Formula; Space group; Case; experiment; Theory; Remark; Result
V2MoFe; Fm-3m, cubic; -; -; r²SCAN+rVV10; -; mean density of states in a window of roughly ±0.4 eV centred on EF 0.556 states/eV per atom
ScMnFeCoC; Pmmm, orthorhombic; -; -; r²SCAN; -; net spin moment 0.80 μB per atom
(11-20)-oriented LiLuTe2 surface; P-3m1, trigonal; 6.3 Å film; -; HSE; -; IP 5.57 eV
WPtAu; P4/nmm, tetragonal; -; -; optB88-vdW; doubtful: it includes the strain energy of another functional's geometry; formation energy from the elements -0.12 eV atom⁻¹
Mg4Pt2PdAu; R-3m, rhombohedral; -; -; r²SCAN; -; "length of lattice vector a 4.489 Å; c-axis lattice parameter 22.02 Å; ρ 10.25 g/cm³; average nearest-neighbor distance 2.719 Å; minimum nearest-neighbour distance 2.711 Å"
Hf3Se4; P-1, triclinic; -; -; PET-MAD-S 1.6 (machine-learned potential); -; average volume per atom 21.9 A^3/atom
(100)-oriented AgSbSe3 surface; C2/m, monoclinic; 20.4 Å film; -; r²SCAN+SOC; doubtful: it includes the strain energy of another functional's geometry; surface energy σ 0.26 J m⁻²
Hf2Pt3Ni3; P63/mmc, hexagonal; neutral platinum-site vacancy, 48-atom cell; -; GGA-PBEsol; -; mean density of states in a window of roughly ±0.4 eV centred on EF 0.236 states/eV per atom
L10 AuCu; -; silver replacing gold, 1 in 16; -; HSE; -; substitution energy E_sub 0.24 eV
Na2US3; C2/m, monoclinic; -; -; HSE; -; net spin moment 0.33 μB per atom
(11-20)-oriented La4Te3S surface; R-3m, rhombohedral; 6.5 Å film; -; r²SCAN; -; mean density of states in a window of roughly ±0.2 eV centred on EF 0.581 states/eV per atom
CuFeI4; C2, monoclinic; ruthenium replacing iron, 1 in 6; -; DD-PBE0; doubtful: a missing or small moment may come from starting with too little spin, or none; total magnetization of the cell 4 μB
ScRuRh2B; P4/mmm, tetragonal; -; -; r²SCAN+rVV10; -; mean density of states in a window of roughly ±0.4 eV centred on EF 0.538 states/eV per atom
Au5Cu; P4/mmm; (110) surface, 8.1 Å film; -; HISS; doubtful: it includes the strain energy of another functional's geometry; surface energy σ 1.07 J m⁻²
Mg6AuBi2; P-62m; -; -; HSE; -; theoretical bandgap energy 0.00 eV
β-InSe; -; strontium replacing indium, 1 in 16; -; rev-vdW-DF2; -; "total magnetization of the cell 0.996 μB; maximum spin magnetic moment on a single atom 0.157 μB"
(010)-oriented ZrNbSi surface; Pnma, orthorhombic; 7.2 Å film; -; MS-PBEl; -; mean density of states in a window of roughly ±0.2 eV centred on EF 0.767 states/eV per atom
full-Heusler Co2FeSi; -; lead replacing silicon, 1 in 8; -; PBEsol+DMFT; -; "max. long-lived d moment (PM state) 2.528 μB; maximum short-time (τ = 0) d-shell moment 2.727 μB"
(11-20)-oriented InCdTiCl6 surface; P312, trigonal; 13.2 Å film; -; HSEsol; -; maximum spin magnetic moment on a single atom 0.867 μB
(110)-oriented MoPt2 surface; Immm, orthorhombic; 6.8 Å film; -; HSE; -; theoretical bandgap energy 0.00 eV
(11-20)-oriented Sc4Ag2ZnGa surface; R-3m, rhombohedral; 9.5 Å film; -; HISS; -; mean density of states in a window of roughly ±0.2 eV centred on EF 0.594 states/eV per atom
Fe2CoSn3; Cmmm, orthorhombic; -; -; HSE; -; "mean density of states in a window of roughly ±0.4 eV centred on EF 0.341 states/eV per atom; spin polarization ratio near the Fermi energy -0.61 %; maximum spin magnetic moment on a single atom 3.071 μB"
Mg2Ga; P63/mmc, hexagonal; lithium replacing magnesium, 1 in 36; -; GGA-PBEsol; -; mean density of states in a window of roughly ±0.4 eV centred on EF 0.406 states/eV per atom
ScVO4; Cmcm, orthorhombic; niobium replacing vanadium, 1 in 6; undoped ScVO4 (I41/amd): optical gap 3.49 eV (77 K, lowest band of the luminescence excitation spectrum); HSE; -; "theoretical widest gap in the density of states around EF 4.799 eV; theoretical ε(lowest unoccupied) − ε(highest occupied) 4.799 eV"
(110)-oriented Sc3GaO surface; Cmcm, orthorhombic; 9.5 Å film; -; GGA-PBEsol; -; vacuum work function 3.11 eV
CuP2BiSe6; R-3, rhombohedral; 2D sheet, 2 layers; -; DFT-LDA; -; IP 5.67 eV
(110)-oriented SrSb2 surface; P21/m, monoclinic; 9.5 Å film; -; GGA-PBEsol; -; theoretical bandgap energy 0.00 eV
MgV4S8; F-43m; -; -; HLE16; -; maximum spin magnetic moment on a single atom 2.187 μB
HfTi3Cu2; P4mm, tetragonal; neutral hafnium-on-copper antisite defect (13-fold site), 24-atom cell; -; r²SCAN; -; mean density of states in a window of roughly ±0.4 eV centred on EF 0.851 states/eV per atom
(110)-oriented MnN surface; I4/m, tetragonal; 15.8 Å film; -; MACE-MPA-0 (machine-learned potential); -; surface energy σ 0.44 J m⁻²
Ta3Au; P4/mmm; -; -; LDA+SOC; -; "mean density of states in a window of roughly ±0.2 eV centred on EF 0.930 states/eV per atom; avg. Fermi velocity vF 3.467 10⁵ m/s"
Ag4Zn; C2/m; Au substituting for Ag (next to 8 Ag and 4 Zn), 1 in 28; -; HSE; -; substitution energy E_sub -0.32 eV